Simulation summary

When LiLaTiO4 (P4/nmm) is calculated with PET-OMAD-S (machine-learned potential) (remark: doubtful: it relaxed to a cell whose proportions differ from the given one's by over 8%), the atomic volume is 12.0 Å^3/atom. In experiments on it, the volume is 12.28 Å³/atom (diffraction).
We ran GW (G₀W₀@PBEsol) on S₂Zr (#164) ((0001)-plane biaxial strain: -1%) and found that its calculated E_g (direct) is 2.261 eV.
When a sheet of SnGeSb4Te8 (+4% biaxial strain in its plane) is calculated with SCAN, the CBM depth below vacuum is 4.78 eV.
We ran PET-OMat-S (machine-learned potential) on S₃SeSn₂ (#46) ((001)-plane biaxial strain: +0.5%) and found that its E(ε) − E(0) is 0.297 meV per atom and its mean in-plane stress σ_∥ (positive = tensile) is 0.382 GPa.
We ran TPSS on cubic GeI₃K and found that its CBM effective mass is 0.10 m0.
When S₃Se₂TeZn₆ (#156) is calculated with HSE03, the calculated E_g (direct) is 1.002 eV.
When Cd₄O₄PY (#123) is calculated with rev-vdW-DF2 (remark: doubtful: the k-mesh, or the interpolation on it, may be too coarse), the density of states at the Fermi energy is 0.013 states/eV per atom.
We ran PBE on scheelite-type KO₄Tc (at 12 GPa) and found that its lattice constant a is 5.296 angstrom, its lattice parameter c is 11.77 angstrom, its mass density is 4.046 g/cm³, its average nearest-neighbor distance is 1.854 angstrom, its shortest center-to-vertex distance in the K coordination polyhedron is 2.549 angstrom and its distance from potassium to the furthest atom in its first coordination sphere is 2.586 angstrom. When KO4Tc (scheelite, I41/a) at ambient pressure is measured, a = 5.63, c = 12.867 Å.
We ran PBE on MgZn3O4 (Amm2) (+2.25% uniaxial strain along [001], other dimensions held) and found that its calculated E_g (direct) is 1.211 eV. Experimentally, MgZn3O4 (alloy, P63mc) has a band gap of 3.83 eV (film, optical absorption).
When O₈Si₃Sn (#10) is calculated with PBEsol, the CBM effective mass is 0.41 m0.
When RuCo (Cm) (-4.5% uniaxial strain along [001]) is calculated with PBEsol, the net magnetization is 0.14 μ_B/atom.
When Ag₂MnNi (#123) is calculated with PBE, the net magnetization is 1.10 μ_B/atom.
When MoS₄W (#187) (at 1.5 GPa) is calculated with PBE+D3(BJ), the reciprocal of the direction-averaged inverse hole effective mass is 0.623 m0.
When CoPt (P4/mmm) (on the lattice of PdPt) is calculated with MS2, the DOS within ~0.2 eV of E_F is 0.732 states/eV per atom, the average electron speed at the Fermi level is 5.000 10⁵ m/s, the spin polarization ratio near the Fermi energy is -43.75 % and the maximum site-projected spin moment is 2.130 μ_B. Experimentally, CoPt (P4/mmm) has an ordered moment of 1.7 μB (for Co, on a powder).
When FeMn₂Pd₉ (#123) is calculated with r2SCAN+rVV10 (remark: doubtful), the DOS within ~0.4 eV of E_F is 0.669 states/eV per atom and the spin polarization ratio near the Fermi energy is -34.64 %.
We ran PBEsol on BaAu2 (P6/mmm) and found that its minimum optical phonon frequency ω_min at the Γ point (imaginary modes negative) is 50.35 1/cm.